Calculated properties

r2SCAN predicts that La6TiNbBi10 (P-31m) has a mean atomic volume of 30.0 Å³/atom. r2SCAN predicts that M-YTaO4 has a mean atomic volume of 12.3 Å³/atom. In experiments on YTaO4 (P2/c), the volume is 12.22 Å³/atom (diffraction). LDA predicts that CuAuSn (I4/mmm) (+3% biaxial strain in the (001) plane) has a mean atomic volume of 17.8 Å³/atom. r2SCAN+rVV10 predicts that FrCsMnF5 (Pmmm) has a mean atomic volume of 21.5 Å³/atom. r2SCAN predicts that Ti2RuRh5 (I4/mmm) has a mean atomic volume of 14.0 Å³/atom. CHGNet 0.3.0 (machine-learned potential) gives YGe2TaO8 (I-4m2) (+1.5% axial strain in the [001] direction) a mean atomic volume of 12.4 Å³/atom. PBEsol gives ScBiO3 (Cc) (2.5 GPa) a mean atomic volume of 13.1 Å³/atom. Experiment gives ScBiO3 (C2) at ambient pressure a volume of 13.73 Å³/atom (diffraction). PET-OMAD-S (machine-learned potential) predicts that Zn2Pb2SnSe5 (I4/mmm) (4 GPa) has a mean atomic volume of 22.5 Å³/atom. r2SCAN+D3(BJ) gives CuSn2O3 (P4mm) (-0.75% axial strain in the [110] direction) a mean atomic volume of 15.9 Å³/atom. EAM (force field) gives Ag2Al (Pmmn) (-0.5% isotropic strain within the (001) plane) a mean atomic volume of 16.7 Å³/atom. r2SCAN predicts that full-Heusler ZrCo2Ga (-2% isotropic strain within the (001) plane) has a mean atomic volume of 13.5 Å³/atom. MACE-MPA-0 (machine-learned potential) gives Y6WS12 (R-3) (-2.4% isotropic strain within the (0001) plane) a mean atomic volume of 22.9 Å³/atom. r2SCAN gives Te2SeSO8 (Cm) (-0.8% axial strain in the [100] direction) a mean atomic volume of 15.1 Å³/atom. EAM (force field) gives L12 TiPd3 (Pm-3m) (-3.6% uniaxial strain along [111]) a mean atomic volume of 15.6 Å³/atom. Experimentally, unstrained TiPd3 (Pm-3m) has a volume of 13.94 Å³/atom (diffraction). HSE06+D3 gives XeF2 (I4/mmm) a mean atomic volume of 23.0 Å³/atom. PBEsol gives CoRu2Ag (P4/mmm) a mean atomic volume of 13.3 Å³/atom. PBEsol gives Ti3Nb2Ru3 (Cmmm) a mean atomic volume of 15.0 Å³/atom. GFN1-xTB (tight binding) gives ordered Sn0.5Si6.5C (P-42m) a mean atomic volume of 19.3 Å³/atom. r2SCAN predicts that In2Al4As5P (P3m1) has a mean atomic volume of 24.2 Å³/atom. SevenNet-0 (machine-learned potential) gives InB3N4 (Cm) a mean atomic volume of 10.9 Å³/atom. CHGNet 0.3.0 (machine-learned potential) gives Ba2La2ZnW2O12 (R-3) a mean atomic volume of 14.2 Å³/atom. GFN1-xTB (tight binding) predicts that In2Ga3P4As (Cm) (-2% uniaxial strain along [100]) has a mean atomic volume of 23.5 Å³/atom. vdW-DF2 predicts that ordered In0.4Ga0.6Sb (Cm) has a mean atomic volume of 35.7 Å³/atom. r2SCAN predicts that Rb2KAu3Bi2 (R-3m) has a mean atomic volume of 33.9 Å³/atom. TM gives lacunar spinel Nb4GaS8 a mean atomic volume of 19.0 Å³/atom. Experimentally, Nb4GaS8 (F-43m) has a volume of 19.15 Å³/atom (50 K, diffraction). PBEsol predicts that Ti3MoSi4C8 (R3m) has a mean atomic volume of 11.5 Å³/atom. r2SCAN gives Na6O2ClBr (Cmmm) a mean atomic volume of 18.2 Å³/atom. PET-OMat-S (machine-learned potential) predicts that CoFe6Ni7 (P4/mmm) (1.5 GPa) has a mean atomic volume of 11.0 Å³/atom. HSE06 gives HfZrPt12In2 (I4/mmm) a mean atomic volume of 16.1 Å³/atom. PBEsol gives stannite Cu2ZnSnS4 a mean atomic volume of 19.4 Å³/atom. In experiments on Cu2ZnSnS4 (I-4), the volume is 20.02 Å³/atom (293 K, diffraction). SevenNet-l3i5 (machine-learned potential) gives ZrPd2Cu (I4/mmm) a mean atomic volume of 16.0 Å³/atom. r2SCAN+D3(BJ) gives SiH4 (C2/c) (at 2 GPa) a mean atomic volume of 9.8 Å³/atom.